{"compound": "calcium zinc phosphide CaZn2P2", "space_group": "P-3m1", "system": "-3% uniaxial strain along [0001]", "experimental value": "unstrained CaZn2P2 (P-3m1): volume = 19.31 Å³/atom (diffraction)", "method": "BLYP", "volume [Å³ per atom]": 19.8}
{"compound": "zinc-blende InP", "system": "+1.5% uniaxial strain along [001]", "experimental value": "unstrained InP (F-43m): volume = 25.41 Å³/atom (diffraction)", "method": "DFT-PBEsol", "volume [Å³ per atom]": 25.4}
{"compound": "wurtzite GaN", "space_group": "P63mc", "system": "at 6 GPa", "experimental value": "GaN (P63mc) at ambient pressure: volume = 11.52 Å³/atom (diffraction)", "method": "AM05", "volume [Å³ per atom]": 11.0}
{"compound": "CaCrSe4", "space_group": "I41/amd", "method": "PET-OMAD-S (machine-learned potential)", "volume [Å³ per atom]": 27.1}
{"compound": "titanium tantalum carbide TiTaC2", "space_group": "P4/mmm", "method": "DFT-PBEsol", "volume [Å³ per atom]": 10.5}
{"compound": "Al2BSb3", "space_group": "I-4m2", "method": "DFT-PBEsol", "volume [Å³ per atom]": 25.1}
{"compound": "bcc Nb", "system": "+1.5% biaxial strain in the (001) plane", "experimental value": "unstrained Nb (Im-3m): volume = 17.98 Å³/atom (diffraction)", "method": "GFN1-xTB (tight binding)", "volume [Å³ per atom]": 19.3}
{"compound": "AuCu3-type YIn3", "space_group": "Pm-3m", "system": "at 4 GPa", "experimental value": "YIn3 (Pm-3m) at ambient pressure: volume = 24.33 Å³/atom (diffraction)", "method": "DFT (LDA)", "volume [Å³ per atom]": 21.9}
{"compound": "tantalum vanadium carbide TaVC2", "space_group": "P-6m2", "method": "DFT-r2SCAN", "volume [Å³ per atom]": 11.9}
{"compound": "rutile OsO2", "system": "at 5 GPa", "experimental value": "OsO2 (P42/mnm) at ambient pressure: volume = 10.75 Å³/atom (diffraction)", "method": "DFT-PBEsol", "volume [Å³ per atom]": 10.4}
{"compound": "IrPtNiAl3 intermetallic", "space_group": "P4mm", "method": "PET-OMat-S (machine-learned potential)", "volume [Å³ per atom]": 13.5}
{"compound": "nickel cadmium nitride Ni3CdN", "space_group": "Pm-3m", "system": "+2% biaxial strain in the (001) plane", "experimental value": "unstrained Ni3CdN (Pm-3m): volume = 11.40 Å³/atom (diffraction)", "method": "AM05", "volume [Å³ per atom]": 11.2}